Computed values

At the r²SCAN level, In5GaSb5As (P3m1) (+0.75% biaxial strain in the (0001) plane) shows a volume of 33 Å^3/atom.

According to EAM (force field), Co<sub>3</sub>Pt<sub>5</sub> (P4/mmm) has a volume of 13 Å^3/atom.

At the HSE level, NbW<sub>2</sub>Pt<sub>2</sub>Al<sub>4</sub> (C222) (under 4 GPa) shows a volume of 15 Å^3/atom.

At the Stillinger-Weber (force field) level, cubic cadmium sulfide (F-43m) (+2% axial strain in the [110] direction) shows a volume of 25 Å^3/atom. When unstrained CdS (F-43m) is measured, the volume is 24.81 Å³/atom (diffraction).

At the GGA-PBEsol level, Sn<sub>3</sub>PbO<sub>8</sub> (Pm) shows a volume of 12 Å^3/atom.

At the GGA-PBEsol level, Al<sub>2</sub>B<sub>3</sub>P<sub>4</sub>As (R3m) ((0001) biaxial strain, ε = -3%) shows a volume of 15 Å^3/atom.

At the GGA-PBEsol level, Co<sub>6</sub>Pd<sub>2</sub>SiGe<sub>3</sub> (P3m1) shows a volume of 12 Å^3/atom.

At the rev-vdW-DF2 level, Sb<sub>4</sub>O<sub>2</sub>S<sub>2</sub>TeSe (P1) shows a volume of 24 Å^3/atom.

At the r2SCAN+D3(BJ) level, Al<sub>2</sub>SSe<sub>2</sub> (P-3m1) shows a volume of 21 Å^3/atom.

According to rev-vdW-DF2, PtSnMoS6 (P3m1) has a volume of 20 Å^3/atom.

At the GGA-PBEsol level, Sr<sub>4</sub>TiCoO<sub>8</sub> (Cmmm) shows a volume of 13 Å^3/atom.

According to SevenNet-l3i5 (machine-learned potential), Ru<sub>5</sub>NiSi<sub>6</sub> (C2/m) has a volume of 13 Å^3/atom.